| formula | symmetry | method | bulk modulus [GPa] | experimental value |
|---|---|---|---|---|
| SrAg2AlSi | Imm2 | DFT (r2SCAN) | 70 | - |
| CaPtAs | I41md | DFT (r2SCAN) | 94 | - |
| Nb4GeC2Sb | P-6m2 | DFT (r2SCAN) | 191 | - |
| IrMg2La | Cmcm, #63 | DFT (r2SCAN) | 63 | - |
| Ba2BiTaO6 | C2/m | DFT (r2SCAN) | 137 | - |
| AuPdSrAs2 | P4/nmm, #129 | DFT (r2SCAN) | 89 | - |
| Sc2Pd2Ga3Al | Cm | DFT (r2SCAN) | 117 | - |
| CuRh4Sc5 | P4/mmm, #123 | DFT (r2SCAN) | 136 | - |
| iron(II) sulfide | Cmme, #67 | r²SCAN+rVV10 | 33 | FeS (P-62c): bulk modulus 82 GPa (300 K, compression data) |
| ThNi2Si2 | I4/mmm | DFT (r2SCAN) | 160 | - |
| RhFe8S8 | Fmmm, #69 | DFT (r2SCAN) | 80 | - |
| In2Ca3P4 | C2/c, #15 | DFT (r2SCAN) | 46 | - |
| Au3PtSc4 | Pmmm, #47 | DFT (r2SCAN) | 124 | - |
| Pt5PdP | P4/mmm, #123 | DFT (r2SCAN) | 237 | - |
| BaSeS3 | Pnma, #62 | r²SCAN+rVV10 | 32 | - |
| Sr4IrZn3 | Pmm2 | DFT (r2SCAN) | 31 | - |
| InCaSrN | Cmcm, #63 | DFT (r2SCAN) | 43 | - |
| Sr2YAu4Ga3 | P-4m2 | DFT (r2SCAN) | 71 | - |
| MnSe2O8 | C2/m, #12 | r²SCAN+rVV10 | 23 | - |
| BaNb4O6 | P4/mmm | DFT (r2SCAN) | 203 | - |
| C4H8CoO7 | P-1, #2 | r²SCAN+U+rVV10 | 36 | - |
| Sn6TeSe3S2 | C2/m, #12 | r²SCAN+rVV10 | 40 | - |
| AlCuIrZr | F-43m, #216 | DFT (r2SCAN) | 178 | - |
| FeLu2B6 | Pbam, #55 | DFT (r2SCAN) | 212 | - |
| Os2HoSi2 | I4/mmm, #139 | DFT (r2SCAN) | 182 | - |
| Sn3AgZr5 | P63/mcm, #193 | DFT (r2SCAN) | 115 | - |
| KSi2P3 | C2/c, #15 | DFT (r2SCAN) | 46 | - |
| Co3YBa4O12 | Cm, #8 | r²SCAN+U | 120 | - |
| Ba2GdCu3O7 | Pmmm | DFT (r2SCAN) | 127 | bulk modulus 155 GPa (powder, oxygen-deficient O7-δ, high-pressure X-ray diffraction) |
| Ba2Ca4Bi3F2 | I4/mmm | r²SCAN+rVV10 | 40 | - |
| aluminum monoxycarbide | Pna21, #33 | DFT (r2SCAN) | 165 | - |
| Zr3AsSe3 | I4132, #214 | DFT (r2SCAN) | 74 | - |